First-principles data

KLiZn3O4 (space group Cm), +1.5% biaxial strain in the (001) plane, other dimensions held; HSE06; calculated E_g (direct): 3.259 eV
SnGeS3, sheet, +3% biaxial strain in its plane; HSE06@PBE; calculated E_g (direct): 2.778 eV
Hf3Pd2Sn3 (space group P-62m); PET-MAD-S 1.6 (machine-learned potential); atomic volume: 20.3 Å³ per atom
MgBePb2P4 (space group I-4, #82); PET-OMat-S (machine-learned potential); enthalpy of formation: -0.06 eV atom⁻¹
Na2IrBr6 (space group Fm-3m, #225); AM05; atomic volume: 29.0 Å³ per atom
CuIn2S4 (space group I-4, #82); vdW-DF2; density of states N(E) averaged over approximately E_F ± 0.2 eV: 0.764 states/eV per atom
CoAs2O6 (space group P-31m); WC; net spin moment: 0.33 μB per atom
RbHg2GaTe4 (space group I222, #23); evGW@r2SCAN; calculated band gap: 2.42 eV
Mg2Hg4SSe5 (space group P3m1, #156), -1% biaxial strain in the (0001) plane; SevenNet-l3i5 (machine-learned potential); strain energy E_s: 1.345 meV per atom; ⟨σ_∥⟩ (tension positive): -0.749 GPa
Rh4PtSi2 (space group R-3m); AM05 (remark: doubtful: it includes the strain energy of another functional's geometry); enthalpy of formation: -0.48 eV atom⁻¹
Nb2Zr2CN3 (space group R-3m); PET-MAD-S 1.6 (machine-learned potential); wavenumber of the lowest-lying optical phonon at the Brillouin zone centre (negative if imaginary): 106.5 1/cm
Ta2Co3Si (space group P6_3/mmc, #194); MACE-MPA-0 (machine-learned potential); bulk elastic modulus: 255 GPa
WO2F2 (space group Cmcm, #63); rev-vdW-DF2; calculated E_g (direct): 3.684 eV
Ta2RuCo3 (space group R-3m, #166); PET-OMat-S (machine-learned potential); wavenumber of the lowest-lying optical phonon at the Brillouin zone centre (negative if imaginary): -63.56 1/cm
Ti2PdNiSi4 (space group Pm), -3.6% uniaxial strain along [010]; BEEF-vdW; atomic volume: 14.0 Å³ per atom
NaInAs (space group C2/m); PET-MAD-S 1.6 (machine-learned potential); bulk elastic modulus: 33 GPa
KAlSiO4 (space group I-4, #82), -1% biaxial strain in the (001) plane; mBEEF; threshold energy for strong absorption (10 per micrometer): 7.393 eV; optical reflectivity at a wavelength of 589 nm: 4.059 %; real refractive index (589 nm): 1.505; extinction coefficient k at 589 nm: 0.000; real refractive index (193 nm): 1.678; extinction coefficient k at 193 nm: 0.004; vs measured: unstrained KAlSiO4 (kaliophilite): refractive index 1.532 (at 589 nm)
GaSCl (space group R3m, #160), on the lattice of AlSCl; r2SCAN+D3(BJ); calculated E_g (direct): 3.230 eV
Pt3Ni5Ge3Si5 (space group Cm, #8), at 9 GPa; HSE06; atomic volume: 12.9 Å³ per atom
InBPAs (space group Pmn2_1, #31); SCAN; atomic volume: 18.8 Å³ per atom
Fe6PtPdAg2 (space group P4mm, #99); MACE-MPA-0 (machine-learned potential) (remark: without LO-TO splitting); maximum zone-center phonon frequency (no LO-TO splitting): 209 1/cm
TiIr (space group Pm-3m); PBEsol; optical reflectivity at a wavelength of 589 nm: 43.76 %; extinction coefficient k at 589 nm: 2.161; real refractive index (193 nm): 1.098
cubic perovskite KNbO3, +1% uniaxial strain along [001], other dimensions held; PBEsol; threshold energy for strong absorption (10 per micrometer): 2.382 eV; optical reflectivity at a wavelength of 589 nm: 24.64 %; real refractive index (589 nm): 2.971; extinction coefficient k at 589 nm: 0.037; real refractive index (193 nm): 1.713; vs measured: unstrained KNbO3 (Amm2): refractive index 2.3
TaNb2Co2Al7 (space group Cm, #8), +1.5% uniaxial strain along [010]; PET-OMat-S (machine-learned potential); strain energy E_s: 2.505 meV per atom; axial stress under uniaxial loading (tensile positive): 3.492 GPa
C10H8Br2Fe (space group P2_1, #4), at 2 GPa; rVV10; atomic volume: 10.2 Å³ per atom; vs measured: C10H8Br2Fe (P21) at ambient pressure: volume 11.53 Å³/atom (100 K, diffraction)
CaIn2Sb (space group P4/mmm, #123); PET-MAD-S 1.6 (machine-learned potential); wavenumber of the lowest-lying optical phonon at the Brillouin zone centre (negative if imaginary): -65.16 1/cm
HfTiSe4 (space group Cm, #8); HSEsol (remark: doubtful: it includes the strain energy of another functional's geometry); total energy with respect to the C2/m-ordered phase: 0.838 meV per atom
Pt2S2SeTe (space group P1, #1), P1 order with 58% unlike pairs; rev-vdW-DF2; enthalpy of formation: -0.40 eV atom⁻¹
BaMgAuSi2 (space group I-4m2, #119); r2SCAN-L; density of states N(E) averaged over approximately E_F ± 0.2 eV: 0.289 states/eV per atom
TaCrNb2C4 (space group C2/m, #12); MACE-MPA-0 (machine-learned potential); enthalpy of formation: -0.39 eV atom⁻¹
CuMnO2 (space group P-1, #2), +2% uniaxial strain along [100]; HSE06; net spin moment: 0.00 μB per atom
ZrRuCoGa (space group P-42m, #111); r2SCAN (remark: doubtful); net spin moment: 0.02 μB per atom